Calculated properties

According to PBE, In3Li5O4 [C2/m] has an avg. NN distance at the Li site (2 neighbors) of 1.893 Å.

According to r2SCAN, CaSnO3 [Pm-3m] (lattice parameters set to CaTiO3 values) has an electron band mass of 0.31 m_e.

According to HSE06@PBE, KI [Cmcm] has a theoretical band gap Eg of 4.5 eV. Measurements on KI (B1 (NaCl-type), Fm-3m) find a band gap of 6.2 eV.

According to SevenNet-l3i5 (machine-learned potential), ordered Hg0.5Zn0.5S [Cm] (-1.5% equibiaxial strain in (010)) has a mean atomic volume of 23 A^3/atom.

At the r2SCAN level, half-Heusler DyPtBi shows a magnetic moment per atom of 1.6 μ_B/atom.

At the SevenNet-0 (machine-learned potential) level, SrLa2SnO6 [P2_1/c] shows a Hill shear modulus of 40.15 GPa, an isotropic Young's modulus in the Voigt–Reuss–Hill (VRH) scheme of 103.7 GPa, a polycrystalline Poisson's ratio ν (Hill average) of 0.292, a speed of sound (longitudinal, polycrystalline) of 4.770 km s⁻¹, a polycrystalline transverse sound velocity of 2.587 km s⁻¹ and an elastic Debye temperature θD of 340.6 K.

According to LDA, SiNbN2 [I4_1/amd] has a DOS near EF (about ±0.2 eV) of 0.435 states/eV per atom.

At the PET-OMAD-S (machine-learned potential) level, TiNbRu4Al2 [P4/mmm] (ε_biax = +2% in the (001) plane, all other strains zero) shows a strain-induced change in total energy of 17.03 meV atom⁻¹ and a mean biaxial stress (tension positive) of 9.325 GPa.

According to rVV10, ordered TlCl0.5I0.5 [Amm2] has a hole effective mass (harmonic mean over directions) of 0.356 m_e.

At the SevenNet-0 (machine-learned potential) level, TaWTe8 [P422] (-1% strain applied along the [001] axis) (remark: doubtful: it relaxed to a cell whose proportions differ from the given one's by over 8%) shows a mean atomic volume of 30 A^3/atom.

At the PBE level, MgZnSSe [R3m] shows a ΔHf of -0.9 eV per atom.

At the AM05 level, hcp Ru [P63/mmc] (at 2.5 GPa) shows a theoretical band gap Eg of 0.0 eV. When Ru (P63/mmc) at ambient pressure is measured, the band gap is 0 eV (a metal, no gap).

At the PET-OMat-S (machine-learned potential) level, NaPb [Pm-3m] shows a ΔHf of -0.1 eV per atom. When NaPb (I41/acd) is measured, the formation enthalpy is -45.9 kJ/mol (298 K).

At the PBE level, Pb3ZrTi2O9 [P4mm] (-1% equibiaxial strain in (001)) shows a theoretical band gap Eg of 1.5 eV.

At the r2SCAN level, Tl2SrPbI6 [C2/m] shows a mean atomic volume of 43 A^3/atom.

According to MACE-MPA-0 (machine-learned potential), HFeSe2 [Pnnm] (+3% equibiaxial strain in (100)) has a mean atomic volume of 15 A^3/atom.

According to LDA, C14 YOs2 [P63/mmc] (-4.5% biaxial strain in the (0001) plane, other dimensions held) has a DOS near EF (about ±0.4 eV) of 0.708 states/eV per atom, a strain-induced change in total energy of 142.0 meV atom⁻¹ and a mean biaxial stress (tension positive) of -32.99 GPa.

According to PBE, LiBa6Sc [P-6m2] has a density of 3.555 g/cm^3, a mean NN distance of 4.073 Å, a unit cell dimension a of 8.361 Å, a unit-cell edge length c of 6.758 Å and an avg. NN distance at the Li site (12 neighbors) of 4.151 Å.

At the SevenNet-0 (machine-learned potential) level, YScN2 [C2/m] (-0.8% strain applied along the [100] axis) shows a strain-induced change in total energy of 0.687 meV atom⁻¹ and a uniaxial tensile stress (negative in compression) of -2.066 GPa.

According to GW (G0W0 from PBE), CdTe (+1.6% strain applied along the [001] axis) has a theoretical band gap Eg of 1.2 eV. Experimentally, unstrained CdTe (F-43m) has a band gap of 1.5 eV (bulk).

At the r2SCAN+rVV10 level, ordered TiS0.5Se0.75Te0.75 [P3m1] shows a mean atomic volume of 24 A^3/atom.

According to r2SCAN, Zn3SeTe2 [P3m1] (+2% equibiaxial strain in (0001)) has a lattice strain perpendicular to the (0001) planes of -1.030 %.

According to PBE+D3(BJ), GaBP2 [P3m1] (-1.6% biaxial strain in the (0001) plane) (remark: doubtful: the gap is so narrow that the bands may be inverted) has a hole effective mass (harmonic mean over directions) of 0.325 m_e.

According to r2SCAN+rVV10, Ti4Co5Ni [P4/mmm] (remark: doubtful) has a magnetic moment per atom of 0.5 μ_B/atom.